{"compound": "monoclinic lithium carbonate", "method": "r2SCAN0", "lattice constant a [Å]": 8.259, "lattice constant b [Å]": 4.938, "lattice constant c [Å]": 6.104, "cell angle β [degrees]": 114.17, "lab value": "a = 8.345, b = 4.975, c = 6.16 Å (4 K, neutron powder diffraction, on the paper's own axes)"}
{"compound": "PbFCl-type barium fluorochloride", "method": "r²SCAN", "formation energy [eV per atom]": -3.64}
{"compound": "NaYbS2", "space_group": "R-3m", "method": "AM05", "lattice constant a [Å]": 3.905, "lattice constant c [Å]": 19.865, "lab value": "a = 3.902, c = 19.91 Å (α-NaFeO2 type, X-ray diffraction)"}
{"compound": "Ti4Sm2BaO12", "space_group": "Pm", "method": "GGA-PBE", "remark": "of the electrons alone, at long wavelengths", "refractive index": 2.43, "birefringence": 0.0827}
{"compound": "bismuthinite (Bi2S3)", "space_group": "Pnma", "method": "PBE+D3", "isotropic shear modulus [GPa]": 22.5, "isotropic Young's modulus [GPa]": 57.1, "isotropic Poisson's ratio": 0.269, "elastic constant C11 [GPa]": 56.9, "elastic constant C12 [GPa]": 26.3, "elastic constant C13 [GPa]": 22.9, "lab value": "Young's modulus 41.5 GPa"}
{"compound": "rhombohedral Sb", "space_group": "R-3m", "method": "HSE06+D3", "bulk modulus [GPa]": 51, "lab value": "bulk modulus 42 GPa (trigonal)"}
{"compound": "berthierite (FeSb2S4)", "method": "optB86b-vdW", "calculated band gap [eV]": 0.17}
{"compound": "AgAuTe4", "space_group": "P2/c", "method": "OFR2", "elastic constant C33 [GPa]": 87.0, "elastic constant C44 [GPa]": 17.3, "elastic constant C66 [GPa]": 29.0}
{"compound": "Heusler SnTiPd2", "space_group": "Fm-3m", "method": "r²SCAN", "cohesive energy [eV per atom]": 4.62}
{"compound": "Hg3Tl2Se4", "space_group": "C2/c", "system": "structure from r2SCAN with the rVV10 vdW correction", "method": "mTASK", "calculated band gap [eV]": 1.99, "lab value": "optical gap 1.57 eV (at an unstated temperature)"}
{"compound": "yellow-phase CsSnI3", "space_group": "Pnma", "method": "r2SCAN+D4", "calculated band gap [eV]": 2.34}
{"compound": "rock-salt NaCl", "space_group": "Fm-3m", "method": "vdW-DF3-opt2", "lattice constant a [Å]": 5.592, "lab value": "a = 5.64 Å (cubic)"}
{"compound": "rocksalt magnesium sulfide", "space_group": "Fm-3m", "method": "rVV10", "isotropic shear modulus [GPa]": 51.8, "isotropic Young's modulus [GPa]": 126, "isotropic Poisson's ratio": 0.218, "elastic constant C11 [GPa]": 137, "elastic constant C12 [GPa]": 43.2, "elastic constant C13 [GPa]": 43.2}
{"compound": "tetragonal diiron boride", "space_group": "I4/mcm", "method": "GGA-PBE", "net magnetic moment [μB per atom]": 1.22, "lab value": "saturation moment per atom 1.27 μB (extrapolated to 0 K)"}
{"compound": "PdCs2Se8", "space_group": "I4_1/acd", "system": "structure from r2SCAN with the rVV10 vdW correction", "method": "LC-ωPBE", "calculated least direct gap [eV]": 6.81}
{"compound": "AlTa4C3", "space_group": "P6_3/mmc", "method": "r2SCANh", "remark": "the same as without the splitting, since it is a metal in r²SCANh", "highest phonon at Γ with LO-TO splitting [cm⁻¹]": 691}
{"compound": "CdCl2-type nickel iodide", "method": "r²SCAN", "lattice constant c [Å]": 20.621, "lab value": "a = 3.895, c = 19.63 Å (CdCl2 type, X-ray diffraction)"}
{"compound": "bcc chromium", "method": "revPBE+D3", "isotropic shear modulus [GPa]": 145, "isotropic Young's modulus [GPa]": 357, "isotropic Poisson's ratio": 0.230, "elastic constant C11 [GPa]": 496, "elastic constant C12 [GPa]": 82.1, "elastic constant C13 [GPa]": 82.1, "lab value": "shear modulus 115 GPa (293 K, isotropic aggregate), Young's modulus 279.1 GPa (isotropic), Poisson's ratio 0.21 (polycrystal, 295 K), C11 339.8 GPa (bcc, 298 K), C12 67.8 GPa (single crystal, 300 K)"}
{"compound": "rubidium tetrachloroaurate", "space_group": "C2/c", "system": "structure from r2SCAN with the rVV10 vdW correction", "method": "DD-r2SCANH with spin-orbit coupling", "calculated least direct gap [eV]": 4.41}
{"compound": "cobalt diphosphide", "space_group": "P2_1/c", "method": "GGA-PBE", "volume [Å³ per atom]": 13.1}
{"compound": "CdDyCsSe3", "space_group": "Cmcm", "system": "structure from r2SCAN with the rVV10 vdW correction", "method": "G0W0 from PBE", "remark": "4f levels left out", "calculated band gap [eV]": 3.42, "lab value": "band gap 2.51 eV (single crystal, (001) face)"}
{"compound": "CsDyZnTe3", "space_group": "Cmcm", "method": "vdW-DF3-opt2", "lattice constant a [Å]": 4.371, "lattice constant b [Å]": 16.632, "lattice constant c [Å]": 11.566, "lab value": "a = 4.384, b = 16.709, c = 11.619 Å (153 K, diffraction, on the paper's own axes)"}
{"compound": "barium tetratitanate", "space_group": "Pmmn", "method": "revPBE", "static dielectric constant": 86.1, "lab value": "static permittivity 39.5 (ceramic, at 6 GHz)"}
{"compound": "monoclinic TlGaSe2", "space_group": "C2/c", "method": "r²SCAN", "formation energy [eV per atom]": -0.70}
{"compound": "Ti3O5(OH)2", "space_group": "C2/m", "method": "r2SCANh", "calculated band gap [eV]": 4.52, "lab value": "Ti3O5(OH)2 (layered trititanate, C2/m): band gap 3.65 eV (nanostructure, UV-vis diffuse reflectance)"}
{"compound": "In2Te3", "space_group": "Imm2", "method": "optB88-vdW", "lattice constant a [Å]": 4.427, "lattice constant b [Å]": 13.287, "lattice constant c [Å]": 6.273}
{"compound": "rock-salt RbI", "space_group": "Fm-3m", "method": "r²SCAN", "isotropic shear modulus [GPa]": 5.53, "isotropic Young's modulus [GPa]": 14.2, "isotropic Poisson's ratio": 0.285, "elastic constant C11 [GPa]": 27.6, "elastic constant C12 [GPa]": 2.8, "elastic constant C13 [GPa]": 2.8, "lab value": "shear modulus 5.03 GPa, Young's modulus 13.04 GPa (NaCl structure, polycrystal, 298 K, Voigt-Reuss-Hill average of single-crystal constants, from single-crystal elastic constants), Poisson's ratio 0.31 (polycrystal, 298 K), C11 25.73 GPa (300 K), C12 3.7 GPa (NaCl structure, single crystal, 298 K, adiabatic, ultrasonic)"}
{"compound": "altaite (lead telluride)", "method": "PBE+D3", "lattice constant a [Å]": 6.470, "lab value": "a = 6.45 Å (cubic NaCl type, 300 K)"}
{"compound": "cobalt monophosphide", "space_group": "Pnma", "method": "LDA", "spin moment of Co [μB]": 0.00}
{"compound": "NiTa2O6", "space_group": "P42/mnm", "method": "PBEsol+U", "remark": "on the crystal relaxed again in that, with a U of 6.2 eV on Ni", "electronic permittivity": 5.66}
{"compound": "NiSO4·H2O", "space_group": "C2/c", "method": "revPBE", "formation energy [eV per atom]": -0.98}
{"compound": "zinc-blende GaSb", "space_group": "F-43m", "system": "on the r2SCAN+rVV10 structure", "method": "HISS", "calculated band gap [eV]": 1.20, "lab value": "band gap 0.7 eV (zincblende, 300 K)"}